| formula | symmetry | case | theory | remark | result | expt. |
|---|---|---|---|---|---|---|
| Mn4Ru8SbAs3 | Pm-3m | -2.25% uniaxial strain along [001], other dimensions held | PBEsol+DMFT | - | largest long-lived d-shell local moment in the paramagnetic state 3.537 μ_B; maximum instantaneous local moment of a d shell 3.693 μ_B | - |
| tetragonal vanadium molybdenum carbide V3MoC4 | P4/mmm | constrained to the V3CrC4 lattice | GFN1-xTB (tight binding) | - | Hill shear modulus 134.5 GPa; Hill-averaged Young's modulus 354.4 GPa; single-crystal elastic constant C11 532.4 GPa; single-crystal elastic constant C12 304.5 GPa; single-crystal elastic constant C13 166.9 GPa; single-crystal elastic constant C33 581.8 GPa | - |
| monoclinic magnesium boride Mg2B3 | C2/m | - | BLYP | doubtful: the cell's symmetry or starting geometry may have kept it from a lower structure | enthalpy of formation 0.37 eV/atom | - |
| monoclinic SeOCl2 | P2_1/m | at 1.5 gigapascals | BLYP+D3 | - | volume per atom 21.7 A^3/atom | - |
| tetragonal BaSrCa2Bi2O | I4mm | - | r²SCAN | - | Hill shear modulus 27.81 GPa; Hill-averaged Young's modulus 67.91 GPa; single-crystal elastic constant C11 83.51 GPa; single-crystal elastic constant C12 30.81 GPa; single-crystal elastic constant C13 21.16 GPa | - |
| hexagonal Nb-Au-Al compound NbAuAl | P6_3/mmc | - | RPA@r2SCAN | - | enthalpy of formation -0.31 eV/atom | - |
| Si | Ia-3 | - | MS0 | - | volume per atom 18.2 A^3/atom | volume = 18.26 Å³/atom (diffraction) |
| trigonal indium gallium aluminum nitride InGa2Al3N6 | P3m1 | - | HSE06 | - | enthalpy of formation -0.91 eV/atom | - |